Calculated properties

Compound & Space group & Case & experiment & Theory & Remark & E$_{form}$ [eV/atom] \\
\hline
InAlO$_3$ & R32 & - & - & PBE & - & -2.2 \\
Sn2SSe3 & C2/m & - & - & PBE+D3(BJ) & - & -0.4 \\
CdMg$_3$Se$_2$Te$_2$ & Cmm2 & - & - & PBEsol & doubtful: it includes the strain energy of another functional's geometry & -0.9 \\
In$_2$SbAs & Cm & - & - & r²SCAN & doubtful: it includes the strain energy of another functional's geometry & -0.3 \\
C54 TiSi2 & Fddd & - & formation enthalpy -171 kJ/mol (solute-solvent drop calorimetry) & WC & doubtful: it includes the strain energy of another functional's geometry & -0.6 \\
Sn$_3$SSe$_5$ & P31m & ultrathin sheet, 1L & - & LDA & doubtful: it includes the strain energy of another functional's geometry & -0.3 \\
tetragonal Ga$_2$Zn$_2$K & P4/nmm, No. 129 & - & - & LDA & - & 0.0 \\
M-YTaO4 & C2/c & - & formation enthalpy -2067 kJ/mol, or -3.571 eV/atom (powder, 298 K, oxide melt solution calorimetry) & SevenNet-l3i5 (machine-learned potential) & - & -3.3 \\
SnSiO$_4$ & P2 & - & - & SevenNet-0 (machine-learned potential) & - & -2.1 \\
Zr$_2$HfGeO$_8$ & I$\bar{4}$ & - & - & MACE-MPA-0 (machine-learned potential) & - & -3.1 \\
GeSiO$_4$ & P2$_1$ & - & - & MS2 & doubtful: it includes the strain energy of another functional's geometry & -2.1 \\
TiMo$_3$CN$_3$ & P3m1 & - & - & PET-OMAD-S (machine-learned potential) & - & -0.7 \\
HfZrNbN$_3$ & P2$_1$/m & - & - & PBE & - & -1.5 \\
HfZr2Se5Te & Cm & - & - & PBE & doubtful: it includes the strain energy of another functional's geometry & -1.3 \\
AgBP$_2$S$_6$ & C2 & - & - & rVV10 & - & -0.2 \\
Mn$_2$Sb & P4/nmm & - & formation enthalpy -27 kJ/mol (give or take 0.015, at 298 K, by direct synthesis calorimetry) & PBEsol & not the ground state & 0.1 \\